Simulation summary

[DFT (PBE)] MnFeP2O6 (Cm), at the lattice parameters of MnFeAs2O6: total magnetic moment per atom = 0.87 μB per atom
[DFT (r2SCAN)] Ba2CuMnF9 (P2_1): total magnetic moment per atom = 0.23 μB per atom
[DFT (PBE)] ordered CoNiSi0.5Ge0.5 (P3m1), pressure: 2.5 GPa (remark: doubtful): total magnetic moment per atom = 0.00 μB per atom
[DFT-LDA] Cr3Se4 (C2/m), spins alternating (010) planes: total magnetic moment per atom = 0.00 μB per atom
[LAK] CrCdSTe (P3m1): total magnetic moment per atom = 0.97 μB per atom
[r²SCAN+rVV10] Nb3VO8 (P2/m), (001) in-plane biaxial strain of -4.5%: total magnetic moment per atom = 0.19 μB per atom
[SCAN] Fe7Co (Cmmm): total magnetic moment per atom = 2.50 μB per atom
[PBE+U] Gd2Pd3Si5 (Ibam): total magnetic moment per atom = 0.00 μB per atom
[TPSS] ZrFe6Si6 (P6/mmm) (remark: doubtful): total magnetic moment per atom = 0.00 μB per atom
[DFT (PBE)] La3TiAl2O9 (P4/mmm), uniaxial [110] strain of +2%: total magnetic moment per atom = 0.05 μB per atom
[DFT-LDA] Sr4V3O10 (I4/mmm): total magnetic moment per atom = 0.04 μB per atom
[DFT-LDA] Cu3Au-type MnPt3: total magnetic moment per atom = 1.02 μB per atom [measured: saturation moment per atom = 1.01 μB]